Calculated properties

| formula | space group | case | theory | remark | result | experimental value |
|---|---|---|---|---|---|---|
| anhydrite (CaSO4) | Cmcm | +0.5% biaxial strain in the (100) plane | GGA-PBEsol | - | maximum first-shell bond length around calcium 2.550 Å; (100) out-of-plane strain -0.186 % | - |
| Mn6CdO8 | Fm-3m, cubic | - | PBE+U | - | cell length a 9.677 Å | - |
| BiSb3Te6 | - | ultrathin sheet, in-plane strain: +1.5%, biaxial | HSE | - | VBM depth below vacuum 5.4 eV | - |
| Cd3H4O5 | P-3m1, trigonal | - | PBEsol+D3 | - | electron band mass 0.25 m0 | - |
| Ti7NiSi8 | Pm, monoclinic | -1.5% biaxial strain parallel to (001) | GGA-PBEsol | - | maximum first-shell bond length around nickel 2.471 Å; (001) out-of-plane strain 1.282 % | - |
| BaSrTiZrO6 | F-43m, cubic | - | GGA-PBE | doubtful: it includes the strain energy of another functional's geometry | formation energy -3.2 eV atom⁻¹ | - |
| BaPtBi | P213, cubic | - | PET-OMat-S (machine-learned potential) | - | polycrystalline shear modulus in the Voigt-Reuss-Hill approximation 10.18 GPa; Young's modulus E in the Hill approximation 28.48 GPa; elastic stiffness constant C11 60.25 GPa; elastic stiffness constant C12 40.34 GPa; elastic stiffness constant C44 10.34 GPa; Hill-averaged Poisson ratio 0.399 | - |
| GaAlN2 | P3m1, trigonal | +1.5% biaxial strain parallel to (0001) | GGA-PBEsol | - | average volume per atom 11 Å3/atom | - |
| MnFe2Pt4Ni5 | Pmm2, orthorhombic | +2% biaxial strain parallel to (100) | GGA-PBE | - | magnetic moment 1.2 Bohr magnetons per atom | - |
| Pb2ZrNbO6 | P4/mmm | - | LDA | - | formation energy -2.6 eV atom⁻¹ | - |
| SnSiO4 | Cmmm, orthorhombic | -1% biaxial strain parallel to (001) | LDA | - | computed bandgap 2.6 eV | - |
| Ag2AlBZrO6 | R3m, rhombohedral | - | r²SCAN | doubtful: it includes the strain energy of another functional's geometry | formation energy -2.2 eV atom⁻¹ | - |
| L12 Ag3Au | Pm-3m, cubic | - | GGA-PBE | - | formation energy 0.0 eV atom⁻¹ | - |
| CsCl-type cesium hydride | - | - | GGA-PBE | - | ρ_calc 3.871 g/cc; mean NN distance 3.342 Å; cell length a 3.858 Å; average distance from the H site to its 8 nearest neighbors 3.342 Å | a = 3.82 Å (powder, 100 K); CsH (Fm-3m): density 3.4 g/cm³ (298 K) |
| Mn2BiCl | P3m1, trigonal | - | GGA-PBE | - | magnetic moment 0.0 Bohr magnetons per atom | - |
| Mn2PtO6 | P42/mnm | - | PBE+U | - | magnetic moment 0.7 Bohr magnetons per atom | - |